Simulation summary

| crystal | symmetry | case | theory | result | experiment |
|---|---|---|---|---|---|
| ZrRhIr2Au2 | C2/m | - | LDA | compression modulus 249 GPa | - |
| SnMg₄Ge₁₁Se₂₄ | R3, #146 | - | HSE06 | computed fundamental gap including spin–orbit effects 0.71 eV | - |
| La4W6O23F | P-1 | - | HSE06 | net spin moment 0.00 μB/atom | - |
| LiSbO₃ | Pnna, #52 | - | r2SCAN | enthalpy of formation -1.85 eV atom⁻¹ | - |
| NiCuSb₂ (nickel copper antimonide) | P-3m1, #164 | (10-11) surface plane, no spin | r2SCAN | E_surf 0.80 J/m2 | - |
| AgNb₂O₆ (silver niobium oxide) | Immm, #71 | - | r2SCAN | shear modulus 97 GPa; Young's modulus 247 GPa | - |
| HgZn₂BeTe₄ (mercury zinc beryllium telluride) | I-42m, #121 | - | an optimally tuned hybrid with spin-orbit coupling | computed E_gap 1.98 eV | - |
| SrRuO3 | Cmcm | - | r2SCAN | atomic volume 12.2 Å³/atom | SrRuO3 (Pnma): volume = 12.08 Å³/atom (diffraction) |
| ZrSb₂ (zirconium antimonide) | I4/mcm, #140 | (101) surface plane | r2SCAN | work function Φ 4.66 eV | - |
| CaMg₃Se₄ (calcium magnesium selenide) | P4/mmm, #123 | - | r2SCAN+rVV10 | net spin moment 0.00 μB/atom | - |
| Ag2CdO4 | I41/amd | - | HSE06 | minimum direct CB1–CB2 splitting near the CBM (HSE06, up to 5 eV) 0.00 eV | - |
| CaRb₂SiO₄ | I-4, #82 | - | HSE06 | computed Eg (direct) 5.04 eV; computed fundamental gap including spin–orbit effects 5.03 eV; mass density 3.49 g/cm^3; decomposition energy (negative if stable) 18 meV atom⁻¹ | - |